Calculated properties

BaSiN₂ in Cmce
functional: an estimate of Ce³⁺'s light (r2SCAN+U ΔSCF and a learned potential's force constants)
estimated Stokes shift of Ce³⁺: 0.27 eV
estimated width of each of Ce³⁺'s two emission bands at 300 K: 208 meV

LuSeO₃F in P2₁/c
functional: an estimate of Ce³⁺'s light (r2SCAN+U ΔSCF and a learned potential's force constants)
estimated Stokes shift of Ce³⁺: 0.36 eV
estimated width of each of Ce³⁺'s two emission bands at 300 K: 250 meV

Sr2Mg(BO3)2 in C2/m
functional: an estimate of Ce³⁺'s light (r2SCAN+U ΔSCF and a learned potential's force constants)
estimated Stokes shift of Ce³⁺: 0.69 eV
estimated width of each of Ce³⁺'s two emission bands at 300 K: 333 meV

Zr₂Lu₂O₇ in C2/m
functional: an estimate of Ce³⁺'s light (PBEsol ΔSCF and a learned potential's force constants)
estimated Stokes shift of Ce³⁺: 0.22 eV
estimated width of each of Ce³⁺'s two emission bands at 300 K: 197 meV

LaMgGa3O7 in Cmm2
functional: an estimate of Ce³⁺'s light (r2SCAN+U ΔSCF and a learned potential's force constants)
estimated Stokes shift of Ce³⁺: 0.52 eV
estimated width of each of Ce³⁺'s two emission bands at 300 K: 301 meV

Ba₂Zn₂As₂O₁₁Te in P2₁/c
functional: an estimate of Ce³⁺'s light (r2SCAN+U ΔSCF and a learned potential's force constants)
estimated Stokes shift of Ce³⁺: 0.41 eV
estimated width of each of Ce³⁺'s two emission bands at 300 K: 251 meV

Y₃Si₆N₁₁ in P4bm
functional: an estimate of Ce³⁺'s light (r2SCAN+U ΔSCF and a learned potential's force constants)
estimated Stokes shift of Ce³⁺: 0.34 eV
estimated width of each of Ce³⁺'s two emission bands at 300 K: 263 meV

Ga₂Sr₂O₅ in Pbca
functional: an estimate of Ce³⁺'s light (r2SCAN+U ΔSCF and a learned potential's force constants)
estimated Stokes shift of Ce³⁺: 0.41 eV
estimated width of each of Ce³⁺'s two emission bands at 300 K: 253 meV